How well do first-principles methods describe Chevrel-phase Mo3Te4?

Lattice constant c: calculated: DFT (r2SCAN) 11.9 Å; DFT-PBEsol 11.74 Å | experiment: 11.65 Å
Lattice constant a: calculated: DFT (r2SCAN) 10.38 Å; DFT-PBEsol 10.11 Å | experiment: 10.179 Å (293 K, diffraction); 10.2 Å
Band gap: calculated: DFT (r2SCAN) 0.00 eV; BEEF-vdW 0.00 eV; WC 0.00 eV; r2SCAN+rVV10 0.00 eV; r2SCAN+D3(BJ)-ATM 0.00 eV; TM 0.00 eV; DFT-PBEsol 0.00 eV; HISS 0.00 eV; DFT (LDA) 0.00 eV; hybrid DFT (HSE06) 0.00 eV; r2SCAN+D4 0.00 eV; MS1 0.00 eV; rev-vdW-DF2 0.00 eV | experiment: 0 eV (hR15, a metal, no gap)
Volume: calculated: PET-MAD-S 1.6 (machine-learned potential) 26.32 Å³/atom; r2SCAN+D3(BJ)-ATM 25.71 Å³/atom; r2SCAN+D4 25.75 Å³/atom; DFT (r2SCAN) 26.42 Å³/atom; r2SCAN+rVV10 25.59 Å³/atom; HISS 25.67 Å³/atom; MS1 25.47 Å³/atom; hybrid DFT (HSE06) 25.76 Å³/atom; r2SCAN0 25.89 Å³/atom; DFT-PBEsol 24.72 Å³/atom; PET-OMat-S (machine-learned potential) 26.08 Å³/atom | experiment: 24.94 Å³/atom (293 K, diffraction)